Simulation summary

| formula | symmetry | system | functional | remark | result | experimental value |
|---|---|---|---|---|---|---|
| Pt2Co21B6 | Fm-3m | - | PBE | - | density 9.699 g/cm³; mean distance to the nearest neighbour 2.119 Å; lattice constant a 10.51 Å; mean distance from the Pt site to its 4 nearest neighbours 2.428 Å | - |
| LiBr | P6_3/mmc, #194 | - | r²SCAN | - | volume 21 Å³/atom | LiBr (Fm-3m): volume = 20.81 Å³/atom (diffraction) |
| TaZn2 | Fd-3m | - | r²SCAN+SOC | - | density of states at the Fermi level 0.385 states/eV per atom; shear modulus (Hill average) 107.2 GPa; Young's modulus (Hill average) 265.4 GPa; elastic constant C11 316.5 GPa; elastic constant C12 95.19 GPa; elastic constant C44 104.9 GPa | - |
| Sc2InGaN4 | P2_1/m, #11 | biaxial ε∥ = -2.4%, (001) plane | r²SCAN | - | volume 11 Å³/atom | - |
| bcc In | - | - | BLYP | - | density of states within about 0.2 eV of the Fermi level 0.534 states/eV per atom; mean Fermi velocity 11.96 10⁵ m/s; shear modulus (Hill average) 2.39 GPa; Young's modulus (Hill average) 6.92 GPa; elastic constant C11 24.38 GPa; elastic constant C12 22.00 GPa | In (A6, I4/mmm): shear modulus = 3.68 GPa; In (I4/mmm): Young's modulus = 10.4 GPa (293 K) |
| YInN2 | P4/nmm, #129 | - | PET-OMAD-S (machine-learned potential) | without LO-TO splitting | highest zone-center phonon frequency 590 cm-1 | - |
| NaAlSi | P4/nmm | +0.5% biaxial strain in the (110) plane | PBE | without LO-TO splitting | highest zone-center phonon frequency 393 cm-1 | - |
| B32 LiIn | - | - | PBEsol | - | lowest optical phonon at the zone centre (negative if imaginary) 132.5 cm⁻¹ | - |
| CuSbTe2 | R3m, #160 | - | PET-OMat-S (machine-learned potential) | - | lowest optical phonon at the zone centre (negative if imaginary) 20.53 cm⁻¹ | - |
| Sc3GaAlN5 | Cm | on the lattice of In3GaAlN5 | LDA | - | theoretical band gap 1.2 eV | - |
| ordered Ta0.5Nb0.5Ir | P4/mmm, #123 | - | PBEsol | - | formation energy -0.6 eV/atom | - |
| Fe3Pd | P-6m2, #187 | - | PBE | - | volume 13 Å³/atom | Fe3Pd (Pm-3m): volume = 13.91 Å³/atom (diffraction) |
| ordered Sr0.5Ca0.5F2 | P4/mmm, #123 | - | HSE06@PBE | - | theoretical smallest direct gap 8.902 eV | - |
| BaNi2Bi2O | P4/mmm, #123 | - | PBE | doubtful | theoretical band gap 0.0 eV | - |
| K4CuCrS4 | I222, #23 | biaxial ε∥ = -1%, (001) plane | PBEsol | - | theoretical band gap 0.0 eV | - |
| Al3P2As | P3m1 | - | SevenNet-l3i5 (machine-learned potential) | - | volume 22 Å³/atom | - |
| InGaS2 | - | sheet | PBE | doubtful | ionization energy 6.1 eV | - |
| Pb2HfTiO6 | P4/mmm | at 8 GPa | PBE | - | volume 13 Å³/atom | - |
| AuSb2 | Fm-3m, #225 | - | optB88-vdW | - | theoretical band gap 0.0 eV | AuSb2 (Pa-3): band gap = 0 eV (a metal, no gap) |
| LaYTe3 | P3m1, #156 | - | PBEsol | without LO-TO splitting | highest zone-center phonon frequency 157 cm-1 | - |
| Hf2Zr3N5 | R-3m | - | PBEsol | - | density of states within about 0.2 eV of the Fermi level 0.337 states/eV per atom | - |
| WVS2Se2 | P-6m2, #187 | - | PBE+D3(BJ) | - | formation energy -0.8 eV/atom | - |
| K2Ag2SeTe | P4mm, #99 | - | PBE+D3 | doubtful | hole mass (harmonic mean over directions) 0.357 m_e | - |
| Mn6PtNi5 | P2/m, #10 | biaxial ε∥ = -2.4%, (010) plane | PET-OMat-S (machine-learned potential) | - | volume 13 Å³/atom | - |